Simulation summary

La4FeSb2S10 (space group Pbcm, No. 57)
functional: GGA-PBE
lattice constant a: 15.163 Å
lattice constant b: 7.661 Å
lattice constant c: 13.251 Å
observed: a = 15.066, b = 7.59, c = 13.341 Å (293 K, diffraction, on the paper's own axes)

delafossite LaCuO2 (space group R-3m, No. 166)
functional: LDA
formation energy: -2.50 eV per atom

cubic Y2O3 (space group Ia-3, No. 206), on the r2SCAN structure
functional: evGW0
calculated band gap: 6.44 eV
observed: band gap = 5.6 eV (cubic)

rock-salt NbC (space group Fm-3m, No. 225)
functional: PET-OMATPES (a learned potential that was trained on r²SCAN), at its own relaxed structure and not DFT's
formation energy: -0.55 eV per atom
observed: formation enthalpy = -140.6 kJ/mol (face-centred cubic)

rock-salt SrO (space group Fm-3m, No. 225)
functional: PET-OMAD, harmonic, on a structure that the potential relaxed and DFT didn't
TO phonon at Γ: 196 cm⁻¹
observed: zone-centre TO phonon = 231 cm⁻¹

tetragonal SrC2
functional: GGA-PBE
formation energy: 0.02 eV per atom
observed: formation enthalpy = -0.29 eV/atom (tetragonal)

CsCl-type CsBr
functional: LAK
elastic constant C33: 34.0 GPa
elastic constant C44: 9.5 GPa
elastic constant C66: 9.5 GPa
observed: C44 = 7.6 GPa (300 K)

Mo2C (space group Pbcn, No. 60)
functional: vdW-DF3-opt2
formation energy: -0.18 eV per atom
observed: formation enthalpy = -52.3 kJ/mol (orthorhombic, 298 K)

rhombohedral B4C
functional: r²SCAN
isotropic shear modulus: 189 GPa
isotropic Young's modulus: 446 GPa
isotropic Poisson's ratio: 0.182
elastic constant C11: 523 GPa
elastic constant C12: 112 GPa
elastic constant C13: 71.9 GPa
observed: shear modulus = 188 GPa (ceramic, hot pressed), Young's modulus = 441 GPa (298 K), Poisson's ratio = 0.18

C15 NbCr2
functional: revPBE+D3
lattice constant a: 6.846 Å
observed: a = 6.974 Å (diffraction)

trigonal SbI3
functional: PBE+D3
formation energy: -0.33 eV per atom
observed: formation enthalpy = -0.249 eV/atom (BiI3 type, 298 K)

chalcopyrite-type ZnSiP2
functional: HSEsol
elastic constant C33: 151 GPa
elastic constant C44: 76.8 GPa
elastic constant C66: 74.6 GPa

fangite (Tl3AsS4), on the r2SCAN+rVV10 structure
functional: G0W0 from HSE06
calculated least direct gap: 2.78 eV
observed: band gap = 1.8 eV

γ′-Ni3Al (space group Pm-3m, No. 221)
functional: LDA
isotropic shear modulus: 95.6 GPa
isotropic Young's modulus: 251 GPa
isotropic Poisson's ratio: 0.312
elastic constant C11: 286 GPa
elastic constant C12: 190 GPa
elastic constant C13: 190 GPa
observed: shear modulus = 77 GPa (γ', polycrystalline average), Young's modulus = 203.1 GPa (cubic L12, ceramic, 300 K), Poisson's ratio = 0.305 (cubic L12, ceramic, 300 K), C11 = 224 GPa (single crystal), C12 = 148 GPa (γ')

Sr2Nb2O7 (space group Cmc21)
functional: revPBE+D3
volume: 13.9 Å³ per atom
observed: volume = 13.58 Å³/atom (diffraction)

ZnTe (space group F-43m, No. 216), on the r2SCAN+rVV10 structure
functional: QSGW with the vertex
calculated band gap: 2.81 eV
observed: band gap = 2.2 eV (cubic, 298 K)